KSbO3-type La3Ir3O11: calculated and measured properties

Band gap: calculated: HSE06 0.00 eV; r²SCAN 0.00 eV | experiment: 0.06 eV (onset of infrared optical conductivity below about 50 K)
Volume: calculated: r²SCAN 12.61 Å³/atom | experiment: 12.60 Å³/atom (diffraction)